Within r2SCAN meta-GGA, monoclinic Au2Al2Se3Te [C2] (under 6 GPa pressure) is found to have a volume of 22.4 Å³/atom. H8N2IBr [P4mm] was studied in SCAN+rVV10, where its volume equals 12.0 Å³/atom. Within HSE06 hybrid DFT, CsBrCl [C2/m] is found to have a volume of 44.2 Å³/atom. Within DFT (PBEsol), monoclinic Cd2Mg2SeS3 [C2] is found to have a volume of 24.4 Å³/atom. trigonal MnSeF [P3m1] was studied in r²SCAN+rVV10, where its volume equals 17.5 Å³/atom. Within r²SCAN+D3(BJ), tetragonal Sc3S4 [I4/mmm] (+1.6% (100) biaxial strain) is found to have a volume of 19.9 Å³/atom. Ag2CuAl [P4/mmm] was studied in DFT (PBEsol), where its volume equals 14.8 Å³/atom. Within MS-B86bl, cubic RhAuCu4 [F-43m] is found to have a volume of 12.7 Å³/atom. In the lab, unstrained CdS (F-43m) shows a volume of 24.81 Å³/atom (diffraction). zinc-blende CdS [F-43m] (+1% biaxial strain in the (111) plane) was studied in Stillinger-Weber (force field), where its volume equals 25.2 Å³/atom. Within DFT (PBEsol), orthorhombic La2Cu2Al5Ga [Amm2] is found to have a volume of 19.0 Å³/atom. Within DFT (PBEsol), La2CaSnO6 [R-3] is found to have a volume of 14.4 Å³/atom. Within r2SCAN meta-GGA, 211 MAX phase Ta2AlC is found to have a volume of 14.3 Å³/atom. Within HSE06 hybrid DFT, CdIn2SiAs4 [I-42m] is found to have a volume of 26.2 Å³/atom. cubic Ta2RuRh [Fm-3m] was studied in SG4, where its volume equals 15.7 Å³/atom. In the lab, unstrained NbPO5 (P4/n) shows a volume of 11.97 Å³/atom (diffraction). Within SevenNet-0+D3(BJ) (machine-learned potential), NbPO5 [P4/nmm] (-0.8% biaxial strain in the (100) plane) is found to have a volume of 12.2 Å³/atom. Within PET-OMAD-S (machine-learned potential), rhombohedral InGa4P2As3 [R3m] (under 1 GPa pressure) is found to have a volume of 22.4 Å³/atom. SrRuTeO6 [P312] (at 5 GPa) was studied in r²SCAN+D3(BJ), where its volume equals 13.4 Å³/atom. As measured, YRu2Ge2 (I4/mmm) has a volume of 17.56 Å³/atom (diffraction). YRu2Ge2 [I4/mmm] was studied in LAK, where its volume equals 18.3 Å³/atom. orthorhombic CdZn3O4 [Amm2] was studied in DFT-LDA, where its volume equals 13.0 Å³/atom. Within DFT-LDA, trigonal Mg2ZnO3 [P-3m1] is found to have a volume of 9.3 Å³/atom. Within DFT (PBEsol), rhombohedral RuCo2Ni2 [R-3m] (-0.8% (0001) biaxial strain) is found to have a volume of 11.0 Å³/atom. tetragonal MnCo4 [I4/m] was studied in MACE-MPA-0 (machine-learned potential), where its volume equals 11.2 Å³/atom. orthorhombic Zr6SeS3 [Amm2] was studied in r²SCAN+D3(BJ), where its volume equals 19.7 Å³/atom. In the lab, Ti3Pt5 (Ibam) shows a volume of 15.21 Å³/atom (diffraction). tetragonal Ti3Pt5 [P4/mmm] was studied in BEEF-vdW, where its volume equals 16.1 Å³/atom.